Calculated properties

Q: What does r2SCAN give for monoclinic Sc6ON2 [C2/m]?
A: The cell volume per atom is 15.8 A^3/atom.

Task: estimate the r2SCAN result for tetragonal CoCuZnGa [P4mm] (remark: With all its spins parallel, the crystal lies 20 meV per spin above this order in r2SCAN, which is far less than in the model. So its spins don't follow the model, and none of these values can be relied on).
Answer: average cobalt spin moment with its induced spin polarisation included 1.01 μ_B

Task: estimate the r2SCAN+U shifted to the HSE06 gap result for trigonal LaMnSbO6 [P312].
Answer: n(E ⊥ c) at 589 nm 2.14 and refractive index for 589 nm light polarised parallel to the c-axis 2.06

When AgC2N2H4S (P-1) is measured, the volume is 12.22 Å³/atom (293 K, diffraction).
Q: What does r2SCAN+rVV10 give for triclinic AgC2N2H4S [P-1]?
A: The cell volume per atom is 11.5 A^3/atom.

Task: estimate the r2SCAN+U shifted to the HSE06 gap result for rhombohedral CaMn3(CO3)4 [R32].
Answer: n(E ⊥ c) at 589 nm 1.79 and refractive index for 589 nm light polarised parallel to the c-axis 1.59

Task: estimate the r2SCAN+rVV10 result for monoclinic C14H12CuN4O4 [C2/c].
Answer: elastic stiffness C46 0.6 GPa

Q: What does r2SCAN shifted to the HSE06 gap give for hexagonal Ba3YRu2O9 [P63/mmc]?
A: The n(E ⊥ c) at 589 nm is 2.02 and the refractive index for 589 nm light polarised parallel to the c-axis is 2.81.

Q: What does r2SCAN+U give for triclinic AuNp(PO4)2 [P-1]?
A: The enthalpy of formation is -2.33 eV per atom.

Task: estimate the r2SCAN result for tetragonal Sr2MnPt4Si3 [P-4m2].
Answer: enthalpy of formation -0.94 eV per atom

Task: estimate the r2SCAN+rVV10 result for trigonal Zr5Te6 [P-3m1] (remark: metallic, and in good metals electrons carry most of the heat).
Answer: Pugh's ratio B/G 1.66, vl 4.44 km/s, shear-wave speed cs 2.57 km/s, mean sound speed 2.85 km/s, Debye temperature θD 287 K and κph,min 0.61 W/(m K)

Q: What does r2SCAN give for orthorhombic Mg5Tl2 [Ibam]?
A: The absorption cross section per unit volume of a small sphere in water from 400 to 700 nm is 7.9 μm²/μm³ and the absorption cross section per unit volume of a small sphere in water from 700 to 1350 nm is 2.3 μm²/μm³.

Task: estimate the r2SCAN+rVV10 result for BaSnBi [Cmcm].
Answer: distance between the nearest tin and bismuth atoms 3.29 Å and distance between the nearest barium and bismuth atoms 3.57 Å

Q: What does r2SCAN+rVV10 give for tetragonal Ta5Se2 [I4/mmm]?
A: The mean Bader charge on tantalum atoms is 0.39 e and the mean Bader charge on selenium atoms is -0.96 e.

Q: What does r2SCAN+rVV10 give for tetragonal K2SCl4 [I4/mmm]?
A: The E_above_hull is 61 meV per atom, the E_coh is 2.85 eV per atom and the ρ is 2.13 g/cm3.

Task: estimate the r2SCAN result for Pb2(BO3)Br [P321].
Answer: pressure coefficient of the band gap dE_g/dP -4.7 meV/GPa, calculated derivative of the band gap with respect to ln V 0.14 eV, calculated rate of change of the minimum vertical gap with the natural logarithm of volume 0.22 eV and modulus of hydrostatic compression 29.6 GPa

Q: What does r2SCAN give for Ag3Zn4Al2 [C2/m]?
A: The cell volume per atom is 15.5 A^3/atom.

Q: What does r2SCAN+U+rVV10 give for monoclinic RbCuMnCl5 [C2/c]?
A: The Cl 3p orbital occupancy per atom is 5.6 and the mean energy of the filled chlorine 3p states measured from the valence band edge is -2.62 eV.

Q: What does r2SCAN give for VIrB3 [Cmcm]?
A: The L* is 77, the CIELAB a* (+ red, − green) is 3, the b* coordinate in CIELAB colour space is 0.00 and the CIELAB chroma C* is 3.

Task: estimate the r2SCAN+rVV10 result for monoclinic Rb3HIBr [C2/m].
Answer: distance between the nearest rubidium and hydrogen atoms 2.77 Å, distance between the nearest rubidium and bromine atoms 3.47 Å and distance between the nearest rubidium and iodine atoms 3.63 Å

Task: estimate the r2SCAN result for orthorhombic NbSi [P212121].
Answer: imaginary part of the interband dielectric function at 3 eV 15 and imaginary part of the interband dielectric function at 5 eV 12

Q: What does r2SCAN give for monoclinic CaAgZn [C2/m]?
A: The Ca-site Vzz is 0.34 ×10²¹ V/m², the quadrupole asymmetry parameter for calcium is 0.28, the magnitude of the Ca quadrupole coupling constant is 0.340 MHz, the Ca NQR frequency ν_NQR (highest line) is 0.072 MHz, the Ag-site Vzz is 3.38 ×10²¹ V/m² and the quadrupole asymmetry parameter for silver is 0.37.

Task: estimate the r2SCAN+U result for tetragonal BaPuF5 [P4/mmm].
Answer: F 2p orbital occupancy per atom 5.6 and mean energy of the filled fluorine 2p states measured from the valence band edge -5.19 eV

Q: What does r2SCAN+rVV10 give for orthorhombic BaAuPuTe3 [Cmcm]?
A: The conduction-band effective mass is 7.00 m₀.

Q: What does r2SCAN give for tetragonal TlSb4F13 [I-4]?
A: The pressure coefficient of the band gap dE_g/dP is -47.2 meV/GPa, the calculated derivative of the band gap with respect to ln V is 1.02 eV, the calculated rate of change of the minimum vertical gap with the natural logarithm of volume is 0.88 eV and the modulus of hydrostatic compression is 21.5 GPa.

Q: What does r2SCAN give for orthorhombic LiCoPtS4 [Imma]?
A: The E_above_hull is 0.0 meV per atom, the E_coh is 4.12 eV per atom, the ρ is 5.38 g/cm3 and the formation energy E_f calculated with spin–orbit coupling (SOC) is -0.725 eV per atom.

Task: estimate the r2SCAN+U result for monoclinic BaCoSbO5 [C2/c].
Answer: E(VB) − E(VB−1) in the spin channel of the valence-band maximum 0.00 eV

Task: estimate the HSE06 result for monoclinic Sr7Ir4O15 [P21].
Answer: calculated direct band gap 1.42 eV, calculated energy gap including spin-orbit interaction 1.31 eV and calculated SOC-corrected minimum direct gap 1.31 eV

Task: estimate the r2SCAN result for trigonal CaPaWO6 [P-31c].
Answer: m* of holes parallel to the (001) plane 7.4 m₀

Q: What does r2SCAN+rVV10 give for B2 YSb?
A: The mean atoms-in-molecules (AIM) basin volume for Y is 17.4 Å3 and the mean atoms-in-molecules (AIM) basin volume for Sb is 36.8 Å3.

In the lab, Cs2LiYBr6 (Fm-3m) shows a density of 4.1 g/cm³ (Ce-doped).
Q: What does r2SCAN+rVV10 give for Cs2LiYBr6 [Fm-3m]?
A: The E_above_hull is 0.0 meV per atom, the E_coh is 3.74 eV per atom and the ρ is 4.24 g/cm3.

Task: estimate the r2SCAN result for rhombohedral LaAu3F12 [R-3c].
Answer: pressure coefficient of the band gap dE_g/dP 26.7 meV/GPa, calculated derivative of the band gap with respect to ln V -0.76 eV, calculated rate of change of the minimum vertical gap with the natural logarithm of volume -0.75 eV and modulus of hydrostatic compression 28.5 GPa

Task: estimate the r2SCAN result for tetragonal Mg5Rh2AgIn2 [P4/mbm].
Answer: Rh 4d orbital occupancy per atom 8.8, rhodium 4d band centre (filled states only, Fermi level at zero) -2.43 eV, Ag 4d orbital occupancy per atom 9.9, silver 4d band centre (filled states only, Fermi level at zero) -5.31 eV, In 5s orbital occupancy per atom 1.5 and indium 5s band centre (filled states only, Fermi level at zero) -5.92 eV